Simulation summary

PBE+D3(BJ) gives monoclinic SbSe$_{4}$V (space group #10) a total magnetic moment per atom of 0.09 μ_B/atom.
DFT-LDA predicts that the (001) surface of orthorhombic Cl$_{3}$FeK (space group #62) (7.1 Å thick film) has a total magnetic moment per atom of 0.80 μ_B/atom.
GGA-PBE gives Co2AgCu (space group P4mm) a total magnetic moment per atom of 0.80 μ_B/atom.
r2SCAN+rVV10 predicts that LiCoF4 (space group P21/c) (remark: not the ground state) has a total magnetic moment per atom of 0.67 μ_B/atom.
GGA-PBE predicts that the (110) surface of B2 CoFe (9.9 Å thick film) has a total magnetic moment per atom of 2.21 μ_B/atom.
GGA-PBE predicts that the (111) surface of cubic cobalt (space group #225) (12.0 Å thick film) has a total magnetic moment per atom of 1.64 μ_B/atom.
GGA-PBEsol predicts that rhombohedral NiPt (space group #166) has a total magnetic moment per atom of 0.51 μ_B/atom. When Ni0.5Pt0.5 (alloy, Fm-3m) is measured, the saturation moment per atom is 0.22 μB (average moment per atom).
r²SCAN gives the (100) surface of tetragonal MnNaP (space group #129) (7.4 Å thick film) a total magnetic moment per atom of 0.91 μ_B/atom.
r²SCAN gives a thin (10-10)-oriented layer of CrSb$_{2}$Ti (t ≈ 14 Å, outermost Sb atoms replaced with As) (remark: doubtful) a total magnetic moment per atom of 0.64 μ_B/atom.
revPBE predicts that hexagonal Co$_{3}$Ir (space group #187) has a total magnetic moment per atom of 1.35 μ_B/atom.
GGA-PBE predicts that orthorhombic AuIrNi$_{2}$ (space group #47) (remark: doubtful) has a total magnetic moment per atom of 0.32 μ_B/atom.
DFT-LDA predicts that the (110) surface of L21 FeRu$_{2}$Sn (8.7 Å thick film) has a total magnetic moment per atom of 0.84 μ_B/atom.